DFT results

Crystal	Symmetry	System	Functional	Result	experiment
strontium palladium oxide Sr₂PdO₃	Immm, #71	-	HSE06	volume 15.0 Å3/atom	volume = 15.10 Å³/atom (diffraction)
Ge1 Li2 S3	C2/m, #12	temperature: 300	Boltzmann equation in PET-MAD, on a structure that the potential relaxed and DFT didn't	directionally averaged lattice contribution to the thermal conductivity at 300 K (MLFF + BTE) 3.16 W/(m K); largest principal value of the lattice thermal conductivity tensor at 300 K (machine learning interatomic potential, phonon BTE) 4.71 W/(m K); smallest principal value of the MLIP-based BTE lattice thermal conductivity tensor at 300 K 2.14 W/(m K); ratio of maximum to minimum directional lattice thermal conductivity at 300 K from the Boltzmann transport equation with a machine learning interatomic potential 2.20; directionally averaged lattice thermal conductivity κ_L of the isotopically pure crystal at 300 K from the phonon BTE with an ML potential 3.19 W/(m K); phonon ⟨Γ/ω⟩ at 300 K (MLIP, BTE) 5.2 %	-
tantalum cobalt nickel hydride Ta₂CoNiH₃	Cm, #8	-	r²SCAN	crystal density 12.29 g/cm³; E_coh 4.75 eV/atom; density of states at the Fermi level 0.361 per eV per atom	-
aluminum tin tantalum oxide AlSn₂TaO₆	P3̄1c, #163	-	HSE06	volume 17.5 Å3/atom	-
Br2 Ca1 Cl4	P2/m, #10	-	r²SCAN	theoretical energy gap 1.51 eV	-
NaMo3S3	Imma	-	r2SCAN+rVV10	magnetic moment per atom 0.00 μB/atom	-
La3ScSb3	I4/mmm	-	r2SCAN+rVV10	crystal density 6.04 g/cm³; E_hull (compound itself excluded from the hull) 19 meV per atom; E_coh 4.91 eV/atom; density of states at the Fermi level 0.44 per eV per atom	-
potassium chromium oxide K₂Cr₂O₇	Cm, #8	-	HSE06	theoretical energy gap 3.99 eV	-